* As1 Rh4 Sb3 Zr4 (space group P-43m): GAM bulk modulus 125 GPa
* Mo2 Ta3 W1(1 0 0) surface (space group Cmmm), 11.5 Å slab: r2SCAN meta-GGA density of states within about 0.2 eV of the Fermi level 0.749 states/eV per atom
* ordered Ta1.5Nb1.5Pt(10-10) surface (space group R32), 6.3 Å slab: HSE03 work function 4.01 eV
* PbFCl-type LaSF, F-site Br (Br_{F}), dopant: Br, 25%: DD-r²SCANH computed widest gap near the Fermi level 2.862 eV, computed gap between filled and empty levels 2.862 eV; vs expt.: undoped LaSF (P4/nmm): band gap 2.8 eV (optical absorption edge)
* SrCu4Ga4 (space group I4/m), (101) surface, 7.9 Å film: HSE06 hybrid DFT density of states within about 0.2 eV of the Fermi level 0.335 states/eV per atom
* Ag4 Al5(0 1 0) surface (space group P-1), 8.5 Å slab: DFT (PBEsol) computed band gap 0.00 eV
* WMo2CrN4 (space group P-6m2), (11-20) surface, 5.6 Å film: HSE03+SOC (remark: doubtful: it includes the strain energy of another functional's geometry) surface energy 2.41 J/m²
* Au2 Mg1 O4 (space group C2/c): DD-RSH-CAM computed widest gap near the Fermi level 3.845 eV, computed gap between filled and empty levels 3.845 eV